First-principles data

At the DFT (PBE) level, Al6TaTi [P4/mmm] (under biaxial strain of -1% in the (001) plane) shows a mean atomic volume of 15.7 Å³ per atom.
According to hybrid DFT (HSE06), rutile tin dioxide (relaxed from the rutile structure) has a theoretical E_g of 2.03 eV. In experiments on it, the band gap is 3.5 eV (rutile).
At the DFT (PBE) level, Hg2AsBr [R-3m] (on the lattice of Hg2PBr) shows a N(E) within ~0.2 eV of E_F of 0.345 states/eV per atom and an average electron speed at the Fermi level of 6.557 10⁵ m/s.
At the DFT (PBEsol) level, O3WZn [R-3c] shows a mean atomic volume of 10.5 Å³ per atom.
At the DFT (PBE) level, a free-standing 2D crystal of S3SeW2 shows a harmonic average of the effective mass of holes over crystal directions of 0.429 m_e.
At the RPBE level, SnGe [F-43m] shows a mean atomic volume of 31.6 Å³ per atom.
At the DFT-LDA level, MgO8Sn7 [I4mm] (shear strain of +5.4% between the [100] and [001] directions) (remark: doubtful: the gap is so narrow that the bands may be crossed or inverted) shows a theoretical E_g of 0.12 eV.
According to GFN1-xTB (tight binding), GeSi [P6_3/mmc] (at a pressure of 4.5 GPa) has a mean atomic volume of 17.9 Å³ per atom.
According to vdW-DF-C09, tetragonal potassium chromium trifluoride has a maximum local spin moment of 3.672 μB. In experiments on KCrF3 (monoclinic perovskite (I112/m), C2/m), the ordered moment is 3.34 μB (for Cr, 10 K, neutron powder diffraction).
At the DFT (PBEsol) level, CuInO8W2 [P2] (+1% [001] uniaxial strain) (remark: doubtful) shows an average transverse strain of -0.394 %.
According to PET-OMAD-S (machine-learned potential), InN2Sc [P2/m] has a mean atomic volume of 11.9 Å³ per atom.
According to DFT (PBEsol), C15 TiCo2 [Fd-3m] has a mean atomic volume of 11.7 Å³ per atom. When it is measured, the volume is 12.55 Å³/atom (diffraction).
According to optB88-vdW, Pb3Se2SnTe2 [Pm] (remark: doubtful: it includes the strain energy of another functional's geometry) has a ΔE_f of -0.46 eV per atom.
According to DFT (r2SCAN), tetragonal SrTiO3 [I4/mcm] (+2% uniaxial strain along [001], other dimensions held) has an energy relative to the unstrained structure of 4.759 meV per atom and an axial stress under uniaxial loading (tensile positive) of 6.220 GPa.
At the DFT (PBEsol) level, CdZn5O6 [P3m1] shows a mean atomic volume of 12.4 Å³ per atom.
According to DFT (r2SCAN), CNNbTa [R3m] (shear strain of +6.75% between the [1-100] and [0001] directions) has a N(E) within ~0.2 eV of E_F of 0.275 states/eV per atom, an average electron speed at the Fermi level of 7.930 10⁵ m/s, an energy relative to the unstrained structure of 30.48 meV per atom and a tangential stress of 13.23 GPa.